r²SCAN predicts that trigonal Po2Te (P-3m1, #164) has a density of 8.08 g/cm³, an energy above the convex hull of competing phases of 26 meV/atom and an E_coh of 2.20 eV atom⁻¹.

r²SCAN gives cubic CoNi6Zn (Fm-3m, #225) a maximum local magnetic moment of 2.12 μ_B, a μ0M of 0.77 T, a magnitude of the spin polarization at the Fermi level of 62 % and a ferromagnetic stabilization energy relative to the lowest competing magnetic order of 48 meV per magnetic atom.

Boltzmann equation in PET-MAD, on a structure that the potential relaxed and DFT didn't predicts that Ga2GeO5 (P21/m) (temperature: 300) has an average phonon thermal conductivity at 300 K from Boltzmann transport with an ML potential of 3.34 W/m·K, a lattice contribution to the thermal conductivity at 300 K, maximum over all directions (Boltzmann transport, machine-learnt potential) of 5.80 W/m·K, a LTC in the most thermally resistive direction at 300 K from the phonon Boltzmann equation with MLIP force constants of 1.88 W/m·K, a max-to-min anisotropy ratio of the phonon thermal conductivity at 300 K from BTE calculations with a machine-learned force field of 3.08, a κL,avg (300 K, isotopically pure, BTE, MLIP) of 3.35 W/m·K and an average phonon linewidth as a percentage of frequency at 300 K from a BTE calculation with a machine learning potential (MLP) of 6.14 %.

r²SCAN gives KBaYS3 (C2/m) a bulk modulus K of 47 GPa.

r²SCAN gives Ba3Pb3Ti5GeO18 (Cm) a magnetization M of 0.00 μB per atom.

r²SCAN predicts that the (01-12) surface of Ca2Rh3In (R-3m) has a work function φ of 3.51 eV.

Meep, on r2SCAN with the gap of HSE06 gives orthorhombic SrAg2SiSe4 (Ama2, #40) a wire-grid PER at 248 nm of 58.9 dB and a wire-grid polarizer transmittance at 248 nm of 41 %.

HSE gives monoclinic NaGaSi7P2 (P21/m, #11) a calculated smallest direct gap of 1.20 eV, a density of 2.61 g/cm³ and an energy above the convex hull of competing phases of 14 meV/atom.

the Boltzmann equation for a metal (on r2SCAN's electron-phonon coupling, with PBEsol's spin-orbit correction) gives Ac5InTe4 (I4/m) (spin-orbit: if heavy) an intrinsic (phonon-limited) resistivity ρe-ph at T = 300 K (r²SCAN plus SOC correction, if any) of 42.80 μΩ·cm, a phonon-limited resistivity at 300 K along the most conductive direction (r2SCAN, with any spin-orbit correction) of 36.50 μΩ·cm, a ρ_max/ρ_min over directions (r2SCAN, SOC-corrected where applicable) of 1.28, an electronic mean free path ℓ at T = 300 K from r²SCAN, with any spin–orbit coupling correction included of 7.7 nm, a Drude relaxation time at 300 K of 12.8 fs and a 300 K resistivity of 8-nm-wide square nanowires from r2SCAN, corrected for spin-orbit interaction where applicable of 58.1 μΩ·cm.

DD-RSH-CAM with spin-orbit coupling gives cubic Rb2TaSbO6 (Fm-3m, #225) a calculated bandgap energy of 5.14 eV.

In the lab, HfTiO4 (columbite-type (alpha-PbO2), disordered cations, Pbcn) shows a bulk modulus of 147 GPa (ceramic, 300 K, high-pressure x-ray diffraction). r²SCAN predicts that tetragonal hafnium titanate (HfTiO4) (I41/amd, #141) has a bulk modulus K of 212 GPa.

r2SCAN+rVV10 gives tetragonal Tl4BaSe7 (P4212, #90) a heat of formation of -0.62 eV atom⁻¹.